Calculations on SmCuS2 in P21/c with DFT (r2SCAN) yield a cell volume per atom of 19.3 A^3/atom. Experiment gives it a volume of 19.29 Å³/atom (diffraction).

Calculations on the (001) surface of Ta5Pd2 in I4/mmm with PET-MAD, on structures that it relaxed and DFT didn't (remark: on (001), next to Pd) yield an activation energy for dissociative chemisorption of CH₄(g) (ML potential energies and geometries) of 0.73 eV, a MLIP activation barrier Ea for dissociation of adsorbed CH₄ at MLIP-optimized geometries of 1.36 eV and a transition-state energy for CH₄ dissociation (MLIP energies and geometries) of 0.73 eV.

With r²SCAN+rVV10, we obtain for La₃GaBr₃ in Pm3̄m a density of 5.29 g/cm³, an energy above the convex hull of competing phases of -36 meV per atom, a cohesive energy of the solid of 4.49 eV atom⁻¹ and an electronic density of states at the Fermi level N(EF) of 0.23 per eV per atom.

Calculations on BaAg₂SnS₄ in I4̄2m with hybrid DFT (HSE06) yield a theoretical bandgap energy of 1.20 eV. As measured, BaAg2SnS4 (orthorhombic, I222) has a band gap of 1.77 eV (single crystal).

With the study of a defect in HSE06 (with r²SCAN's lattice and size correction), we obtain for substitutional P on the Te site in Si₁₉Te₈ in R3c a donor level below the CBM (HSE06) of 1.03 eV, a defect acceptor charge transition level (CTL) relative to EV from the HSE06 hybrid functional of 0.40 eV and a HSE06 trap depth of the deepest defect level, relative to the nearest band edge of 0.40 eV.

Calculations on an ordered Cd₀.₂₅Zn₀.₇₅S(100) slab in P4̄3m with r²SCAN+rVV10 yield a surface formation energy of 0.84 J/m².

With hybrid DFT (HSE06), we obtain for indium titanate in Pnma a theoretical bandgap energy of 3.69 eV.

Calculations on MgZr₅N₆ in C2/m with DFT (r2SCAN) yield a degree of elongation of the equilibrium particle shape of 1, a particle flatness (Wulff model) of 1.01, a ⟨γ⟩_Wulff of 1.54 J/m², an energy of formation of a 5 nm nanocrystal of -1.674 eV atom⁻¹ and a degree of sphericity of the equilibrium crystal habit of 0.81.

Calculations on Ca₃MnV₄(PO₄)₈ in C2/m with r²SCAN+U yield a modulus of rigidity (G) of 57 GPa and a Young's modulus of 139 GPa.

With DFT (r2SCAN), we obtain for Sc3GaO6 in R-3 an electron polaron level depth (E_CBM − ε_pol) of 0.78 eV and an energy gain on self-trapping of an excess electron of 0.24 eV.

Calculations on RhSn8Ge15O48 in P1 with DFT (r2SCAN) yield a theoretical bandgap energy of 1.27 eV.

Calculations on defect chalcopyrite zinc gallium telluride with r²SCAN+rVV10 yield a density of 5.64 g/cm³, an energy above the convex hull of competing phases of -17 meV per atom and a cohesive energy of the solid of 2.98 eV atom⁻¹. When it is measured, the density is 5.67 g/cm³ (defect chalcopyrite, structure type marked uncertain).